First-principles data

According to PBEsol, TiSiC2 (P-4m2) ((110) biaxial strain, ε = +2%) (remark: doubtful: the gap is so narrow that the bands may be inverted) has a mh* (harmonic average over directions) of 0.770 m₀. At the PBEsol+D3 level, Zn3S2Se (I-4m2) shows a mh* (harmonic average over directions) of 0.348 m₀. According to PBEsol, InAl2As2Sb (I-4m2) (at the lattice parameters of GaAl2As2Sb) has a mh* (harmonic average over directions) of 0.169 m₀. At the PBEsol level, germanium carbide (GeC) (R-3m) (+2% uniaxial strain parallel to [1-100]) shows a mh* (harmonic average over directions) of 0.297 m₀, a strain energy of 5.009 meV/atom and a uniaxial normal stress (compression negative) of 6.989 GPa. According to PBEsol, wurtzite aluminum nitride has a mh* (harmonic average over directions) of 0.651 m₀. According to LDA, c-boron nitride ((001) biaxial strain, ε = -2%) has a mh* (harmonic average over directions) of 0.507 m₀. At the r2SCAN+D4 level, AlB2P2As (I-4m2) shows a mh* (harmonic average over directions) of 0.286 m₀, a Hill-averaged shear modulus GH of 97.79 GPa, a Young's modulus E in the Hill approximation of 233.8 GPa, a single-crystal elastic constant C11 of 269.0 GPa and a single-crystal elastic constant C12 of 28.50 GPa. According to WC, rock-salt BaTe (Fm-3m) (-1% biaxial strain in the (001) plane) has a mh* (harmonic average over directions) of 0.339 m₀. Experimentally, AlSb (F-43m) has a hole mass of 0.4 m_e (zincblende, 300 K). According to GLLB-SC, aluminum antimonide (AlSb) (F-43m) has a mh* (harmonic average over directions) of 0.220 m₀. Measurements on unstrained ZnO (wurtzite, P63mc) find a hole mass of 0.59 m_e. According to PBEsol, zincite (zinc oxide) ((0001) biaxial strain, ε = +3.6%) has a mh* (harmonic average over directions) of 0.371 m₀, a strain energy of 19.34 meV/atom and a half-trace of the in-plane stress tensor (compression negative) of 7.026 GPa. According to PBEsol+D3(BJ), CaBe2P2 (P-3m1) has a mh* (harmonic average over directions) of 0.263 m₀. According to PBEsol, rock-salt MgSe (Fm-3m) (+3% uniaxial strain along [110]) has a mh* (harmonic average over directions) of 0.326 m₀, a Hill-averaged shear modulus GH of 42.22 GPa, a Young's modulus E in the Hill approximation of 102.8 GPa, a strain energy of 5.643 meV/atom and a uniaxial normal stress (compression negative) of 2.910 GPa. According to PBEsol, CdPbS2 (P-4m2) (at the lattice parameters of CdHgS2) has a mh* (harmonic average over directions) of 0.625 m₀. According to WC, zinc-blende boron phosphide (under biaxial strain of +2.4% in the (001) plane, other dimensions fixed) has a mh* (harmonic average over directions) of 0.269 m₀. When unstrained CdTe (F-43m) is measured, the hole mass is 0.72 mₑ (of the heavy hole). According to r2SCAN, sphalerite-type cadmium telluride ((001) biaxial strain, ε = -2.4%) has a mh* (harmonic average over directions) of 0.206 m₀, a strain energy of 5.430 meV/atom and a half-trace of the in-plane stress tensor (compression negative) of -1.044 GPa. In the lab, ZnS (zincblende, F-43m) at ambient pressure shows a hole mass of 0.59 m_e (300 K). At the GLLB-SC level, zinc-blende ZnS (at 6 GPa) shows a mh* (harmonic average over directions) of 0.404 m₀.